Simulation summary

Compound  Space group  Case  Method  Remark  Result  experiment
Ga  Immm  -  the learned potential PET-MAD, at its own relaxed structure and not DFT's  -  mean atomic volume of the MLFF-optimized structure 19.97 Å³/atom; MLFF-predicted E_form after MLFF relaxation 0.017 eV/atom; ΔE_MLIP vs. competing phases (all phases MLIP-relaxed) 17 meV atom⁻¹  Ga (Cmcm): volume 18.68 Å³/atom (257 K, diffraction)
MnZrSe3  P-31m  -  r²SCAN+rVV10  -  calculated Eg 0.41 eV  -
Cu2ZnO4  Fd-3m  -  r²SCAN+U  -  bulk modulus B 184 GPa  -
LiV2Co2Pd7  P4/mmm  -  GGA-PBEsol  the magnetic order is undecided  magnetic moment 0.00 Bohr magnetons per atom  -
LiSi2N3  Cmc21  (110)-oriented surface  r²SCAN  -  surface energy γ 1.86 J m⁻²  -
TaNb3Mn8Sn4  Pm-3m  -  GGA-PBEsol  -  D_calc 10.04 g/cm³; formation energy with respect to competing phases 102 meV atom⁻¹; density of states at the Fermi energy 0.81 per eV per atom  -
hexagonal Cr5Si3  -  -  r²SCAN  -  E_f -0.22 eV/atom  Cr5Si3 (I4/mcm): formation enthalpy -279.6 kJ/mol (298.15 K)
YMnInO5  Cm  -  r²SCAN+U  -  largest atomic magnetic moment 2.67 Bohr magnetons; saturation magnetization 0.00 T; energy by which FM order is favored over the best competing order -1 meV per magnetic atom  -
Ir4Ge3  Pnma  -  r²SCAN  -  volume 15.7 Å³/atom  -
defect pyrochlore AgSbO3  -  -  r²SCANh  -  magnetic moment 0.00 Bohr magnetons per atom  -
FeOsO4  P-421m  -  r²SCAN+U  -  E_f -1.43 eV/atom  -
Mg2HgO3  P3m1  -  r²SCAN+rVV10  -  D_calc 6.39 g/cm³; formation energy with respect to competing phases 168 meV atom⁻¹; E_coh 4.15 eV/atom  -
ScCoIn2  Fm-3m  -  r²SCAN  -  magnetic moment 0.00 Bohr magnetons per atom  -
AlGeSiTe  P-3m1  (0001)-oriented surface  r²SCAN+rVV10  -  surface energy γ 0.13 J m⁻²  -
Mg2Zn2SiN4  I-42m  -  r²SCAN  -  magnetic moment 0.00 Bohr magnetons per atom  -
MgCrF6  R-3  -  r²SCAN+U  -  calculated smallest direct band-gap energy Eg,dir 1.22 eV  -
W3Co2Al  P21/m  -  r²SCAN  the magnetic order is undecided  largest atomic magnetic moment 2.16 Bohr magnetons; saturation magnetization 0.26 T; Fermi-level spin polarization magnitude 11 %; energy by which FM order is favored over the best competing order 0.0 meV per magnetic atom  -
Lu2BeO4  C2/m  -  r²SCAN  -  bulk modulus B 206 GPa  -
Sc3O5  P21/c  -  r²SCAN  -  volume 12.6 Å³/atom  -
V4Rh  C2/m  (601)-oriented surface  r²SCAN  -  electron work function 3.79 eV  -
Cu2CTe3  P1  -  r²SCAN+rVV10  -  magnetic moment 0.00 Bohr magnetons per atom  -
CuAlS2  P-4m2  -  r²SCAN  -  volume 18.3 Å³/atom  CuAlS2 (I-42d): volume 18.38 Å³/atom (diffraction)
Zn3ZrS5  P63/mmc  -  r²SCAN+rVV10  -  E_f -1.07 eV/atom  -
LiNi2Pd9Te2  P4/mmm  -  r²SCAN  -  shear modulus 47 GPa; Young modulus 127 GPa  -